Q: What does r2SCAN give for HfBe (space group Cmcm)?
A: The density is 10.02 g/cm³, the energy above competing phases is 46 meV/atom and the states at Fermi level is 0.87 per eV per atom.

Q: What does PBEsol give for Sc5Tl3 (space group P63/mcm)?
A: The formation energy is -0.35 eV/atom.

Q: What does r2SCAN give for RaMg(CO₃)₂ (space group R3̄m)?
A: The volume is 12.6 Å³/atom.

In the lab, Na3AlP2 (Ibam) shows a density of 1.94 g/cm³ (orthorhombic, X-ray density).
Task: estimate the HSE06+D3 result for Na₃AlP₂ (space group Ibam).
Answer: computed least direct gap 2.57 eV, density 2.14 g/cm³ and energy above competing phases -39 meV/atom

Q: What does r2SCAN give for CaLaMg₂ (space group P4/mmm)?
A: The volume is 31.7 Å³/atom.

Task: estimate the r²SCAN+rVV10 result for Na3CaW4O7N5 (space group P1).
Answer: density 7.32 g/cm³, energy above competing phases 38 meV/atom and cohesive energy 5.88 eV/atom

Task: estimate the r2SCAN result for Tl2HgGeTe4 (space group I-42m).
Answer: electronic permittivity 14.16

Q: What does the Bethe-Salpeter equation (on r²SCAN's bands) give for sodium dichromate (space group C2/m)?
A: The binding energy of the lowest singlet exciton by the Bethe-Salpeter equation is 2.775 eV, the height of the first bright exciton above the lowest singlet is 697 meV, the total oscillator strength of the first bright exciton is 0.67 per nm³ and the height of the lowest singlet exciton above the lowest triplet is 371.7 meV.

As measured, Hg2WO4 (phase not stated) has a formation enthalpy of -958 kJ/mol (298 K).
Task: estimate the r²SCAN+rVV10 result for mercurous tungstate (space group C2/c).
Answer: formation energy -1.51 eV/atom

Q: What does r2SCAN give for Ca₂MnZnSb₂F₂ (space group Pccm)?
A: The volume is 19.9 Å³/atom.

As measured, KSbP2Se6 (P21) has a volume of 27.52 Å³/atom (diffraction).
Q: What does r²SCAN+rVV10 give for KSbP₂Se₆ (space group P2₁)?
A: The volume is 27.4 Å³/atom.

Q: What does rev-vdW-DF2 give for Y₄O₅S (space group P3̄m1)?
A: The formation energy is -3.56 eV/atom.

Task: estimate the HSE06 result for RbGeF3 (space group P21/m).
Answer: computed band gap 4.62 eV

Q: What does HSE06, on the structure from r²SCAN give for cadmium thiocyanate (space group C2/m)?
A: The electronic permittivity in HSE06 is 3.23.

Task: estimate the r2SCAN result for Na₂Nb₄O₁₁ (space group Cmm2).
Answer: formation energy -2.79 eV/atom

Q: What does r²SCAN+rVV10 give for Na₆HSe₂F (space group Fm3̄m)?
A: The formation energy is -1.40 eV/atom.

Task: estimate the r2SCAN result for La₃SbO₇ (space group Cmcm).
Answer: volume 15.0 Å³/atom

Q: What does HSE06 give for CaCdS₂ (space group P4/mmm)?
A: The volume is 21.7 Å³/atom.

Q: What does time-dependent LDA give for BaBe₂Cl₆ (space group P1̄)?
A: The main peak of electron energy loss by TDDFT is 23.2 eV.

Q: What does derived from harmonic phonons (r²SCAN+U, with PBEsol+U's Born charges) give for nickel trifluoride (space group R3̄)?
A: The harmonic heat capacity per volume at 298 K by r2SCAN+U is 3.05 MJ/(m³·K).

Task: estimate the r2SCAN result for LaReRuSi₂ (space group I4̄m2).
Answer: formation energy -0.67 eV/atom

Task: estimate the the learned potential PET-MAD, at its own relaxed structure and not DFT's result for Ca₂Al₃SiH₂ (space group P4mm).
Answer: volume in a learned potential, at its own relaxed structure 17.56 Å³ per atom, formation energy in a learned potential, at its own relaxed structures -0.363 eV per atom and energy above rivals in a learned potential, at its own relaxed structures 68 meV per atom

Task: estimate the HSE06 result for Cs2SiTe3 (space group C2/m).
Answer: computed band gap 1.95 eV

Task: estimate the r2SCAN result for V₃P (space group I4̄).
Answer: spin polarisation of the current, negative for the minority spin 0.0 %, lowest plasma frequency of any direction 1.59 eV, highest plasma frequency of any direction 1.83 eV, resistivity times mean free path 25.7 10⁻¹⁶ Ω m², resistivity times mean free path, along the best axis 23.4 10⁻¹⁶ Ω m² and resistivity times mean free path, along the worst axis 27.0 10⁻¹⁶ Ω m²

Task: estimate the r2SCAN result for Li₃AuN₄ (space group P3̄m1).
Answer: formation energy -0.31 eV/atom

Task: estimate the r2SCAN result for BaNdO(BO₃) (space group Pm).
Answer: largest longitudinal piezoelectric stress coefficient 1.52 C/m², largest longitudinal piezoelectric strain coefficient 19.7 pC/N, largest longitudinal piezoelectric voltage coefficient 72.1 mV m/N, largest piezoelectric shear coefficient 34.4 pC/N, hydrostatic piezoelectric coefficient 0.3 pC/N and largest coupling of a longitudinal thickness vibration 6.3 %

Task: estimate the PET-OMAD, quasi-harmonic to first order (on a structure that the potential relaxed and DFT didn't) result for ScMoSi (space group P6̄2m).
Answer: mean linear thermal expansion at 300 K by a learned potential 8.9 10⁻⁶/K, mean linear thermal expansion from 300 to 1000 K by a learned potential 9.6 10⁻⁶/K, mean Grüneisen parameter at 300 K by a learned potential 1.63, thermal expansion along a at 300 K by a learned potential 7.6 10⁻⁶/K, thermal expansion along b at 300 K by a learned potential 7.6 10⁻⁶/K and thermal expansion along c at 300 K by a learned potential 11.4 10⁻⁶/K

Q: What does r2SCAN give for LiCaPd₂Sb₂ (space group P3̄m1)?
A: The magnetic moment is 0.00 μB/atom.

Task: estimate the PBEsol result for Ag₂PbBr₄ (space group I4/mmm) (compare: mixture).
Answer: band gap in PBEsol 0.83 eV

Task: estimate the anisotropic Eliashberg theory in PBEsol result for SrYAl₂Si₂ (space group P6₃/mmc).
Answer: superconducting temperature by anisotropic Eliashberg theory 0.0 K

Task: estimate the HSE06 result for Li5TaS4Br2 (space group Amm2).
Answer: computed band gap 3.44 eV

Task: estimate the r2SCAN result for LuYRh₂ (space group Fm3̄m).
Answer: formation energy -0.94 eV/atom